DFT results

V6GeSi (Pm-3) (under uniaxial strain of +2.4% in the [001] direction) was studied in PBE, where its mean atomic volume equals 13.3 Å^3/atom.
γ-CuTi-type ZrAg was studied in PET-OMAD-S (machine-learned potential), where its mean atomic volume equals 19.4 Å^3/atom. As measured, it has a volume of 19.85 Å³/atom (diffraction).
Within r²SCAN+D3(BJ)-ATM, rock-salt zinc oxide (Fm-3m) ((001) plane strained biaxially by -1%) is found to have a mean atomic volume of 9.6 Å^3/atom. As measured, unstrained ZnO (P63mc) has a volume of 11.80 Å³/atom (diffraction).
BaMgBiCl (P4/nmm) (at 1.5 GPa) was studied in RPBE, where its mean atomic volume equals 36.8 Å^3/atom.
geversite (platinum diantimonide) was studied in PBE, where its mean atomic volume equals 23.8 Å^3/atom. When it is measured, the volume is 22.28 Å³/atom (diffraction).
HfPtS4 (P2/m) ((100) plane strained biaxially by -1.2%) was studied in PBE+D3(BJ), where its mean atomic volume equals 19.5 Å^3/atom.
Within PBEsol, GaAl2N3 (Cm) (-1.5% biaxial strain in the (010) plane) is found to have a mean atomic volume of 10.6 Å^3/atom.
Within PET-OMAD-S (machine-learned potential), In3Al5N8 (P3m1) (+4.5% uniaxial strain along [0001]) is found to have a mean atomic volume of 12.6 Å^3/atom.